Calculated properties

Compound, Symmetry, Case, Theory, Remark, Result, measured
MgPt₂In, "I4/mmm, no. 139", "(100)-oriented surface, slab thickness = 8.3 Å", DFT-PBEsol, -, surface energy per unit area 1.4 J/m2, -
VNbCSn, "P-6m2, no. 187", "(11-20)-oriented surface, slab thickness = 6.3 Å", DFT (r2SCAN), -, density of states within about 0.2 eV of the Fermi energy 0.735 states/eV per atom, -
Lu₂Te₃, "R-3, no. 148", "neutral V_Te, 30-atom supercell", DFT (r2SCAN), -, average nearest-neighbor outward relaxation at the defect site -0.108 Å; displacement d_max of the most displaced host atom 0.205 Å, -
MgSc₂Au₄In, "R-3m, no. 166", "(11-20)-oriented surface, slab thickness = 4.7 Å", DFT-PBEsol, -, surface energy per unit area 1.1 J/m2, -
Ba₇Al₁₃, "P-3m1, no. 164", "La_Ba (site 2 of 4), sublattice concentration 1/14", SevenNet-l3i5 (machine-learned potential), -, energy of substitution -0.7 eV, -
LaRhPdSbAs, "P4/nmm, no. 129", "(100)-oriented surface, slab thickness = 8.9 Å", DFT (r2SCAN), -, calculated bandgap energy 0.0 eV, -
CsCl-type LaAg, "Pm-3m, no. 221", -, DFT-PBEsol, -, atomic volume 26 Å³/atom, volume 26.58 Å³/atom (diffraction)
HfAs, R3m, -, TM, -, density of states within about 0.4 eV of the Fermi energy 0.287 states/eV per atom, -
Cs2KI3, P-3m1, -, HSE12s, -, calculated bandgap energy 4.8 eV, -
TiNb₃Ga₂, "Cmmm, no. 65", "(010)-oriented surface, slab thickness = 13.0 Å", DFT (r2SCAN), doubtful: it includes the strain energy of another functional's geometry, surface energy per unit area 1.7 J/m2, -
ordered CsFe₂Sb₁.₅P₀.₅, "Amm2, no. 38", -, WC, -, net magnetic moment μ 0.4 Bohr magnetons per atom, -
La₂RhPtP₂, "P3m1, no. 156", "neutral V_Rh, 54-atom cell, μi = μi(pure element)", PET-MAD-S 1.6 (machine-learned potential), -, E_form 1.0 eV, -
Rb₂VF₂Br₄, "I4/mmm, no. 139", "(100)-oriented surface, slab thickness = 11.2 Å", hybrid DFT (HSE06), -, largest on-site spin moment 0.755 μ_B, -
NbVIr₆, "P-6m2, no. 187", -, MACE-MPA-0 (machine-learned potential), -, isotropic shear modulus μ (Hill approximation) 168.0 GPa; E_VRH 432.6 GPa; highest Gamma-point phonon wavenumber of the calculated cell 205.5 1/cm; mixing enthalpy with respect to P63/mmc VIr₃ and P63/mmc NbIr₃ 39.40 meV per atom; Poisson's ratio (Hill) 0.287; longitudinal wave speed cL in a polycrystal 5.531 km s⁻¹, -
Zr₃Mn₂Zn, "P4/mmm, no. 123", "(110)-oriented surface, slab thickness = 4.5 Å", r²SCAN+SOC, -, net magnetic moment μ 0.5 Bohr magnetons per atom, -
La3Pd3Ge, -, "(010) film, about 9 Å thick (on the ordered crystal's own axes)", DFT-PBEsol, -, density of states within about 0.2 eV of the Fermi energy 0.715 states/eV per atom, -